Computed values

Formula, Space group, System, Method, Remark, Result, experimental value
PtSe2, "P-3m1, No. 164", -, optB86b-vdW, -, lattice parameter a 3.781 Å; c-axis lattice parameter 4.990 Å, "a = 3.728, c = 5.081 Å (Cd(OH)2 type, 293 K, X-ray powder diffraction)"
rock-salt YbP, -, -, r²SCAN+rVV10, -, lattice parameter a 5.581 Å, a = 5.554 Å (NaCl type)
BaGa2Si2O8, C2/c, -, HSEsol, "of the electrons alone, at long wavelengths", real part of the refractive index 1.62; refractive index anisotropy (Δn) 0.0168, -
InPS4, I-4, on the r2SCAN structure, HSE06 with spin-orbit coupling, -, computed band gap 3.5 eV, band gap = 3.44 eV
KB3O5, "P21/c, No. 14", -, DFT-HSE06, -, V/N 12 Å^3/atom, -
Pb3Y5, "P63/mcm, No. 193", -, DFT-PBE, -, V/N 30 Å^3/atom, -
roquesite (InCuS2), -, r²SCAN-relaxed geometry, HSE06 with spin-orbit coupling, -, computed band gap 1.2 eV, band gap = 1.5 eV (optical absorption and thermoreflectance)
CoBr2, P-3m1, -, optB86b-vdW, -, lattice parameter a 3.688 Å; c-axis lattice parameter 6.007 Å, a = 3.728 Å (CdI2 type)
VCeO4, "I41/amd, No. 141", -, revTPSS, -, total magnetic moment per atom 0.2 μB/atom, -
perovskite InLaO3, -, r²SCAN-relaxed geometry, CAM-B3LYP, -, computed minimum direct band gap 7.33 eV, -
D022 Al3Ta, -, -, BLYP, -, formation energy from the elements -0.3 eV atom⁻¹, formation enthalpy = -26.1 kcal/mol (298 K)
perovskite MnTbO3, -, -, optB88-vdW, without LO-TO splitting, highest-frequency Γ mode without LO–TO splitting 624 cm^-1, "highest zone-centre phonon = 612.2 cm⁻¹ (powder, polarized micro-Raman at room temperature)"
alpha-Cr2O3, -, -, SCAN, -, V/N 10 Å^3/atom, volume = 9.62 Å³/atom (diffraction)
SbTeI, "C2/m, No. 12", -, revPBE+D3, -, formation energy from the elements -0.2 eV atom⁻¹, "formation enthalpy = -55.9 kJ/mol (at 298 K, by electromotive force measurements)"
monazite-type CrSrO4, -, -, LAK, -, formation energy from the elements -2.6 eV atom⁻¹, formation enthalpy = -2.479 eV/atom (monoclinic)
monazite SmPO4, -, -, revPBE, -, ε_s 13, "static permittivity = 11.1 (ceramic, microwave frequency)"